First-principles data

## Li2MgCdAs2 (P-4m2)
DFT-PBEsol results
atomic volume: 19.8 Å^3/atom

## GeSi2 (P3m1)
HISS results
calculated band-gap energy: 1.20 eV

## Ge4SF6 (R3)
r²SCAN+D3(BJ) results
remark: without LO-TO splitting
top zone-centre optical mode: 535 cm-1

## In7Sn2 (P-31m)
DFT-r2SCAN results
density of states within about 0.4 eV of the Fermi energy: 0.433 states/eV per atom

## RuRh2In (Fm-3m)
DFT-r2SCAN results
crystallographic density D_x: 11.11 g/cm3
average nearest-neighbor distance: 2.735 Å
a-axis lattice constant: 6.317 Å
average Ru-site bond length (8 nearest neighbors): 2.735 Å

## Mg2Zn2SnGeO8 (C2/m)
SevenNet-l3i5 (machine-learned potential) results
remark: without LO-TO splitting
top zone-centre optical mode: 643 cm-1

## KBr2 (C2/m)
PBE0-1/3 results
calculated lowest direct bandgap: 4.850 eV

## Ti2N2S (P-3m1), with the lattice vectors of Hf2N2S
DFT-r2SCAN results
density of states within about 0.2 eV of the Fermi energy: 0.058 states/eV per atom

## KTlSn2Br6 (R3)
DFT-HSE06 results
longitudinal sound speed in the polycrystalline material: 1.404 km s⁻¹
v_t (polycrystal): 0.777 km s⁻¹
Debye characteristic temperature from elastic data: 74.99 K

## Rh3Al (P4/mbm)
DFT-PBEsol results
crystallographic density D_x: 10.31 g/cm3
average nearest-neighbor distance: 2.517 Å
a-axis lattice constant: 5.161 Å
unit-cell parameter c: 4.058 Å
mean first-shell distance ⟨R⟩ for the Rh site: 2.716 Å
observed: Rh3Al (phase not stated): density = 10.089 g/cm³ (X-ray)

## Hf3NbNi2 (Fmm2)
DFT-r2SCAN results
remark: without LO-TO splitting
top zone-centre optical mode: 251 cm-1

## B2AsP (P3m1), superlattice period 4 + 4
PET-MAD-S 1.6 (machine-learned potential) results
atomic volume: 12.7 Å^3/atom

## FrRbSe2S2 (C2/m)
AM05+SOC results
density of states within about 0.4 eV of the Fermi energy: 0.462 states/eV per atom

## LiNbO3-type zinc metatitanate, under biaxial strain of +3% in the (0001) plane, other dimensions fixed
DFT-PBEsol results
lowest Γ-point phonon frequency excluding acoustic modes (imaginary reported as negative): 105.6 cm-1
relative permittivity ε_r (electronic contribution, averaged over directions): 6.072
n_avg (long-wavelength limit, mean over directions): 2.464
refractive index difference n_e − n_o: -0.232

## LiCd2GaS4 (I-42m)
DFT-r2SCAN results
crystallographic density D_x: 3.928 g/cm3
average nearest-neighbor distance: 2.372 Å
a-axis lattice constant: 5.748 Å
unit-cell parameter c: 11.00 Å
average Cd-site bond length (4 nearest neighbors): 2.535 Å

## Na2HgSe2 (I4/mmm), -1.6% biaxial strain in the (001) plane
evGW0@PBEsol results
calculated band-gap energy: 2.61 eV

## Hg4MnSe2Te3 (Imm2)
DFT-r2SCAN results
remark: not the ground state
density of states within about 0.2 eV of the Fermi energy: 0.043 states/eV per atom
spin polarization P close to the Fermi level: 78.10 %
largest on-site spin moment: 4.524 μ_B

## strontiofluorite (strontium fluoride)
DFT (LDA) results
atomic volume: 15.2 Å^3/atom
observed: volume = 15.54 Å³/atom (diffraction)

## Sr3Ga2SnGe (Imm2)
DFT (LDA) results
atomic volume: 27.3 Å^3/atom

## RbAlTe2 (C2/c), with the lattice vectors of CsAlTe2
DFT-r2SCAN results
remark: without LO-TO splitting
top zone-centre optical mode: 355 cm-1

## antimony(III) selenide (C2/m)
PET-MAD-S 1.6+D3(BJ) (machine-learned potential) results
max. Γ phonon freq. (computed cell): 211.7 cm-1

## PtAu4 (I4/m), +1.5% (100) biaxial strain
r²SCAN+SOC results
density of states within about 0.2 eV of the Fermi energy: 0.339 states/eV per atom
E_strained − E_unstrained: 2.044 meV per atom
mean in-plane stress σ_∥ (positive = tensile): 1.289 GPa

## NbNi2 (P6/mmm)
DFT-r2SCAN results
atomic volume: 12.8 Å^3/atom

## Cu3Au-type Pt3Cd
DFT-PBEsol results
remark: doubtful
average band velocity magnitude at E_F: 3.976 10⁵ m/s

## Au2Ag8InSb (C2/m)
DFT-PBEsol results
remark: without LO-TO splitting
top zone-centre optical mode: 163 cm-1

## MnIrCoGe (F-43m), under 3 GPa pressure
DFT-PBEsol results
lowest Γ-point phonon frequency excluding acoustic modes (imaginary reported as negative): 186.0 cm-1

## LaCuGa2 (R-3m), on the lattice of LaAuGa2
PET-OMAD-S (machine-learned potential) results
remark: without LO-TO splitting
top zone-centre optical mode: 160 cm-1

## Sr2Ag3In (Cm), under 2 GPa pressure
DFT-r2SCAN results
maximum first-shell bond length around silver: 3.571 Å
volume change: -4.146 %

## Ra4S3O (C2/m)
DFT-HSE06 results
calculated band-gap energy: 2.94 eV

## CaGeCl4 (C2/m)
r²SCAN+rVV10 results
a-axis lattice constant: 13.46 Å
unit cell dimension b: 3.975 Å
unit-cell parameter c: 6.904 Å
crystallographic density D_x: 2.662 g/cm3
average nearest-neighbor distance: 2.686 Å
lattice parameter β (conventional cell): 120.7 °

## NbW2 (Fd-3m)
r²SCAN+rVV10 results
atomic volume: 17.3 Å^3/atom

## Pb2MgSnS4 (Pmm2)
DFT-PBEsol results
formation energy: -0.72 eV per atom